SiO2 (space group I-42d), element: O by r²SCAN, harmonic => lowest zone-center optical phonon frequency from r2SCAN (imaginary modes shown as negative) 142 cm⁻¹, highest q = 0 phonon frequency from the analytic part of the r2SCAN dynamical matrix 1130 cm⁻¹, lowest cell-doubling phonon frequency (r2SCAN, negative if imaginary) 37 cm⁻¹, frequency of the leading phonon instability in r²SCAN (negative, 0 if no mode is unstable) 0 cm⁻¹, ω_max (r2SCAN) 1236 cm⁻¹, average phonon frequency (r2SCAN) 568 cm⁻¹ [lab value: SiO2 (P42/mnm): highest zone-centre phonon 966.2 cm⁻¹ (Raman)]
Li2Ge2O5 (space group Imm2), temperature: 300 by r²SCAN => c-axis lattice thermal conductivity at room temperature from the Boltzmann transport equation with r2SCAN 8.33 W/(m·K)
Zr3B3N (space group R-3m, No. 166), spin-orbit: if heavy by phonons alone in r²SCAN, at 300 K => resistivity due to phonon scattering at room temperature, calculated with the r2SCAN functional and any correction for spin-orbit interaction 25.00 μΩ cm, r2SCAN electron mean free path at room temperature, including any spin-orbit correction 10.8 nm
Cs2RbCdGaTe4 (space group P2_12_12_1, No. 19) by HSE => net spin moment 0.00 μB per atom
(Se4S2)(Se6)2 (space group P-1, No. 2) by r²SCAN+rVV10 => lattice thermal conductivity along the most conductive direction at room temperature (BTE, r2SCAN) 1.05 W/(m·K)
LaZnSnH (space group P3m1), temperature: 300 by Boltzmann equation in the hybrid HSE06 => κ_l,avg (HSE06, T = 300 K) 5.9 W/(m·K), smallest principal value of the HSE06 BTE lattice thermal conductivity tensor at room temperature 4.31 W/(m·K), κ_L anisotropy (max/min) at room temperature from the HSE06 phonon BTE 1.56, average fractional linewidth Γ/ω at room temperature from the HSE06 phonon BTE 1.17 %, ratio of coherences' conductivity κ_C to total lattice thermal conductivity at room temperature (Boltzmann equation, HSE06) 1.18 %
ordered Mg0.5Cd0.5S (space group P-4m2, No. 115) by r²SCAN => mass density 3.48 g/cm^3, decomposition energy (negative if stable) 17 meV/atom, atomization energy per atom 3.40 eV/atom
Mo3N2 (space group R-3m, No. 166) by GGA-PBEsol => formation energy per atom -0.50 eV/atom
Mg4VO5 (space group I4/mmm, No. 139), temperature: 300 by Boltzmann equation in PET-OMat, on a structure that the potential relaxed and DFT didn't => mean lattice thermal conductivity κ_L at room temperature (BTE, machine learning potential) 22.05 W/(m·K), κ_L along the highest-κ_L direction (BTE, MLIP, 300 K) 24.73 W/(m·K), lowest directional lattice thermal conductivity at room temperature from the Boltzmann transport equation with a machine-learning interatomic potential 16.69 W/(m·K), lattice thermal conductivity anisotropy ratio κ_max/κ_min at room temperature (BTE, machine-learned potential) 1.48, directionally averaged lattice thermal conductivity κ_L of the isotopically pure crystal at room temperature from the phonon BTE with an ML potential 23.08 W/(m·K), mean relative phonon linewidth at room temperature (BTE, machine-learning potential) 1.10 %
CuTaO3 (space group R-3c, No. 167) by r²SCANh => computed direct band gap 1.76 eV, bandgap calculated with spin–orbit coupling (SOC) 1.67 eV, mass density 8.87 g/cm^3, decomposition energy (negative if stable) 77 meV/atom [lab value: band gap 2.23 eV (powder, diffuse reflectance)]
InPSe2S2 (space group P1, No. 1) by r²SCAN+rVV10 => mass density 3.93 g/cm^3, decomposition energy (negative if stable) 26 meV/atom, atomization energy per atom 3.37 eV/atom
bismoclite (BiOCl) by the RPA on parting layers (on PBEsol's orbitals, with r²SCAN+rVV10's spacing and relaxation) => RPA exfoliation energy 22.3 meV/Å^2